Computed values

We ran r²SCAN on ZrTiSn [P4/nmm] and found that its e-ph resistivity at 300 K (I ∥ ab) is 33.52 μΩ-cm, its 300 K lattice-scattering resistivity along c is 167.7 μΩ-cm, its electron-phonon coupling strength λ is 0.435 and its electron mean free path (EMFP) at 300 K is 3.212 nm.
When Fr2AgInCl6 [Fm-3m] is calculated with PBEsol (remark: doubtful), the static dielectric constant κ is 9.6.
We ran SCAN on RbYTe2 [R3m] and found that its volume is 37.6 Å^3/atom.
When ordered Ga0.2Al0.8As0.2Sb0.8 [R3m] (-1.5% (0001) biaxial strain) is calculated with r²SCAN, the volume is 27.5 Å^3/atom.
We ran r²SCAN on Ti4V [I4/m] and found that its calculated bandgap energy is 0.00 eV.
When InLa2 [I4/mmm] is calculated with PBEsol, the basal-plane resistivity scaling figure of merit (ρ0λ) is 9.895 10⁻¹⁶ Ω m² and the c-axis resistivity–mean free path product is 14.80 10⁻¹⁶ Ω m².
When unstrained Bi2WO6 (Pca21) is measured, the volume is 13.53 Å³/atom (296 K, diffraction). We ran PBEsol on Bi2WO6 [Aea2] (-0.75% uniaxial strain along [010]) and found that its volume is 13.7 Å^3/atom.
We ran PBEsol on CsYIn2Br6 [R3] and found that its calculated bandgap energy is 2.74 eV.
When Ru2RhAl3 [Cmmm] is calculated with HSE06 (remark: without LO-TO splitting), the highest optical phonon frequency at Γ is 349 1/cm.
We ran HSE06 on SrZn2GeP [I4mm] (remark: doubtful: it includes the strain energy of another functional's geometry) and found that its ΔHf is -0.44 eV/atom.
In the lab, unstrained InSe (gamma (layered), R3m) shows a highest zone-centre phonon of 227 cm⁻¹ (Raman). When InSe [C2/m] (+1.5% (100) biaxial strain) is calculated with PET-MAD-S 1.6+D3(BJ) (machine-learned potential) (remark: doubtful: it relaxed to a cell whose proportions differ from the given one's by over 8%; without LO-TO splitting), the highest optical phonon frequency at Γ is 227 1/cm.
We ran BEEF-vdW on ordered Zn2NBr0.5I0.5 [R-3m] and found that its volume is 16.6 Å^3/atom.
When CaMg2NAs [P4/mmm] is calculated with r²SCAN, the calculated direct band gap is 0.400 eV.
We ran r²SCAN on Ba6Se3TeS2 [C2/m] (-3% (001) biaxial strain) (remark: without LO-TO splitting) and found that its highest optical phonon frequency at Γ is 193 1/cm.
When ZrTiHfN3 [Imm2] is calculated with MACE-MPA-0 (machine-learned potential), the volume is 11.3 Å^3/atom.
When KAsF4 [C2] is calculated with r²SCAN, the volume is 17.0 Å^3/atom.
We ran MS-B86bl on FrLiHgS2 [I-4m2] (shear strain of +1.5% between the [110] and [001] directions) and found that its E_strain is 0.123 meV atom⁻¹ and its tangential stress is 0.119 GPa.
We ran r2SCAN+rVV10 on TiCo4Pt [F-43m] (remark: doubtful) and found that its density of states N(E) averaged over approximately EF ± 0.2 eV is 1.139 states/eV per atom, its spin polarization near EF is -58.02 % and its maximum site-projected spin moment is 1.828 Bohr magnetons.
We ran MN15-L on GaAlBAs3 [Imm2] and found that its calculated direct band gap is 1.206 eV.
When WSTe [R3m] (-1.5% (0001) biaxial strain) is calculated with optB88-vdW, the volume is 21.5 Å^3/atom.
In experiments on BaMoO4 (I41/a), the formation enthalpy is -370 kcal/mol (298 K). When BaMoO4 [Cmcm] is calculated with BEEF-vdW (remark: doubtful: it includes the strain energy of another functional's geometry), the ΔHf is -2.65 eV/atom.
We ran r2SCAN+D3(BJ)-ATM on ZrSnBr8 [P2] and found that its lowest optical phonon frequency at Γ (imaginary shown as negative) is 30.33 1/cm, its ⟨ε∞⟩ is 3.934 and its mean long-wavelength refractive index is 1.983.
We ran r2SCAN+rVV10 on MoTlOCl4 [C2] (+0.75% (100) biaxial strain) and found that its lowest optical phonon frequency at Γ (imaginary shown as negative) is 32.87 1/cm.
When NbWSiC3 [P3m1] (+1.6% (10-10) biaxial strain) is calculated with PET-OMat-S (machine-learned potential), the volume is 12.8 Å^3/atom.
When WC-type MoP (+3% (11-20) biaxial strain) is calculated with LDA, the lowest optical phonon frequency at Γ (imaginary shown as negative) is 377.6 1/cm.
We ran PBEsol on V4CN [C2/m] (same cell size and shape as Ta4CN) and found that its density of states N(E) averaged over approximately EF ± 0.2 eV is 0.823 states/eV per atom, its direction-averaged ωp is 2.930 eV and its direction-averaged ρλ is 14.20 10⁻¹⁶ Ω m².
We ran rev-vdW-DF2 on CdI2-type SiS2 [P-3m1] and found that its direction-averaged lattice contribution to the thermal conductivity at 300 K is 22.30 W/(m K), its κL perpendicular to c at 300 K is 32.11 W/(m K) and its orientation-averaged phonon thermal conductivity at 300 K for isotopically pure material is 22.60 W/(m K).
We ran MS1 on MgTiRhTl [F-43m] and found that its ΔHf is -0.28 eV/atom.
When Hf2ZrS4Se2 [P3m1] is calculated with vdW-DF-C09, the electron effective mass m* is 0.56 mₑ.
When ordered MgPb2Se2.5Te0.5 [P3m1] is calculated with r²SCAN, the volumetric mass density is 5.519 g cm⁻³, the average nearest-neighbor distance ⟨dNN⟩ is 2.774 angstrom, the cell parameter a is 4.298 angstrom, the unit cell dimension c is 26.33 angstrom and the ⟨dNN⟩ (Pb site, 4-fold coordination) is 3.014 angstrom.
We ran PET-OMat-S (machine-learned potential) on Al2B2N2SbAs [Cm] and found that its isotropic shear modulus μ (Hill approximation) is 77.43 GPa, its E_VRH is 190.6 GPa, its Poisson's ratio (Voigt–Reuss–Hill average) is 0.231, its polycrystalline longitudinal sound velocity is 6.984 km/s, its transverse wave speed cT in a polycrystalline solid is 4.132 km/s and its θD^el is 568.9 K.
When BeAuVO4 [I-4] (on the lattice of BeAgVO4) is calculated with r²SCAN (remark: without LO-TO splitting), the highest optical phonon frequency at Γ is 880 1/cm.